alpha-cristobalite silicon dioxide (No. 92), +3.6% (001) biaxial strain
functional: DFT-PBEsol
lowest optical phonon at the zone centre (negative if imaginary): 25.25 cm⁻¹
mean electronic relative permittivity: 2.154
long-wavelength refractive index (mean over directions): 1.468
birefringence (extraordinary less ordinary index): -0.010
lab value: unstrained SiO2 (P43212): electronic permittivity 2.211 (in the basal plane); unstrained SiO2 (α-cristobalite, P41212): refractive index 1.484 (at 589.2 nm), size of the birefringence 0.003 (at 589 nm, approximate value)

AgLiNi₃O₈Sn (No. 160)
functional: PET-OMat-S (machine-learned potential)
lowest optical phonon at the zone centre (negative if imaginary): -183.4 cm⁻¹

AlGa₄P₅ (No. 119)
functional: PET-MAD-S 1.6 (machine-learned potential)
lowest optical phonon at the zone centre (negative if imaginary): 77.42 cm⁻¹

CaCuOTe (Pmmm)
functional: PBE+D4
lowest optical phonon at the zone centre (negative if imaginary): -148.4 cm⁻¹